Task: estimate the r²SCAN+D3 result for BiCuS2 [Pnma].
Answer: ΔEf -0.36 eV atom⁻¹
Experimentally, it has a formation enthalpy of -138.2 kJ/mol (298 K, EMF).

Q: What does r²SCAN+rVV10 give for cubic lithium thallium tungsten chloride LiTl2WCl6 [No. 225]?
A: The ΔEf is -1.31 eV atom⁻¹.

Task: estimate the DFT-PBEsol result for tetragonal lithium actinium zirconium oxide LiAcZrO4 [No. 129].
Answer: ΔEf -3.16 eV atom⁻¹

Task: estimate the r²SCAN+rVV10 result for cubic Cd1 O3 Po1 [No. 198].
Answer: ΔEf -1.17 eV atom⁻¹

Task: estimate the DFT-PBE result for cubic intermetallic Ti2CoBe [No. 225].
Answer: ΔEf -0.21 eV atom⁻¹

Task: estimate the DFT-PBE result for tetragonal Ba1 S2 Te1 [No. 113].
Answer: ΔEf -1.08 eV atom⁻¹

Task: estimate the DFT-HSE06 result for LiAuF4 [C2/c].
Answer: ΔEf -1.80 eV atom⁻¹

Q: What does DFT-PBE give for rhombohedral H1 Na1 O1 [No. 148]?
A: The ΔEf is -1.29 eV atom⁻¹.
As measured, H1 Na1 O1 (Cmcm) has a formation enthalpy of -425.93 kJ/mol, or -1.4715 eV/atom (298 K).

Q: What does DFT-r2SCAN give for hexagonal lanthanum ruthenium silicide LaRu3Si2 [No. 191]?
A: The ΔEf is -0.69 eV atom⁻¹.

Task: estimate the DFT-r2SCAN result for lautite (CuAsS).
Answer: ΔEf -0.24 eV atom⁻¹
Measurements on it find a formation enthalpy of -0.2215 eV/atom (298 K, EMF with Cu+ solid electrolyte).

Q: What does DFT-r2SCAN give for rhombohedral Be1 Cd1 Hg1 N7 P3 [No. 160]?
A: The ΔEf is -0.11 eV atom⁻¹.

Q: What does DFT-r2SCAN give for monoclinic silver cadmium fluoride AgCdF4 [No. 12]?
A: The ΔEf is -1.89 eV atom⁻¹.

Q: What does DFT-PBE give for orthorhombic intermetallic Sc3Co [No. 63]?
A: The ΔEf is -0.21 eV atom⁻¹.

Q: What does DFT-r2SCAN give for triclinic H2 Mg1 O4 [No. 2]?
A: The ΔEf is -1.04 eV atom⁻¹.

Q: What does DFT-PBE give for Ag2TeO3 [P-3]?
A: The ΔEf is -0.45 eV atom⁻¹.

Q: What does DFT-r2SCAN give for BaPb3 [P63/mmc]?
A: The ΔEf is -0.49 eV atom⁻¹.
When BaPb3 (R-3m) is measured, the formation enthalpy is -42 kcal/mol (298 K).

Task: estimate the r²SCAN+rVV10 result for CsNiO2 [Ima2].
Answer: ΔEf -1.28 eV atom⁻¹

Q: What does DFT-PBE give for trigonal As2 Mg1 O6 [No. 162]?
A: The ΔEf is -1.57 eV atom⁻¹.

Task: estimate the DFT-r2SCAN result for Ag3O4 [Fm-3m].
Answer: ΔEf 0.05 eV atom⁻¹

Q: What does r²SCAN+rVV10 give for tetragonal Ge1 Na2 Se4 Sr1 [No. 121]?
A: The ΔEf is -1.24 eV atom⁻¹.

Q: What does DFT-r2SCAN give for tetragonal gadolinium nickel arsenide GdNi2As2 [No. 129]?
A: The ΔEf is -0.85 eV atom⁻¹.

Q: What does DFT-r2SCAN give for hexagonal lutetium ruthenium silicide LuRu3Si2 [No. 191] (no spin)?
A: The ΔEf is -0.65 eV atom⁻¹.

Q: What does DFT-r2SCAN give for triclinic dysprosium gallium germanide Dy2Ga7Ge5 [No. 1]?
A: The ΔEf is -0.28 eV atom⁻¹.

Task: estimate the DFT-r2SCAN result for orthorhombic sodium thallium oxide Na5TlO4 [No. 30].
Answer: ΔEf -1.31 eV atom⁻¹

Q: What does DFT-r2SCAN give for hexagonal As2 Be3 Ca2 Si1 [No. 194]?
A: The ΔEf is -0.62 eV atom⁻¹.

Q: What does r²SCAN+U give for tetragonal potassium iron bromide KFeBr4 [No. 82]?
A: The ΔEf is -1.12 eV atom⁻¹.

Task: estimate the DFT-PBE result for Cs2HgTe2 [Pbam].
Answer: ΔEf -0.80 eV atom⁻¹

Task: estimate the r²SCAN+rVV10 result for tetragonal rubidium osmium phosphide RbOs2P2 [No. 139].
Answer: ΔEf -0.42 eV atom⁻¹

Task: estimate the DFT-PBE result for hexagonal niobium beryllium boride Nb3BeB5 [No. 189].
Answer: ΔEf -0.74 eV atom⁻¹

Task: estimate the DFT-r2SCAN result for tetragonal molybdenum boride Mo5B3 [No. 140] (no spin).
Answer: ΔEf -0.37 eV atom⁻¹

Task: estimate the DFT-r2SCAN result for triclinic cadmium tin phosphide CdSnP8 [No. 1].
Answer: ΔEf -0.02 eV atom⁻¹

Task: estimate the DFT-r2SCAN result for hexagonal beryllium thallium antimonide BeTlSb [No. 187].
Answer: ΔEf 0.08 eV atom⁻¹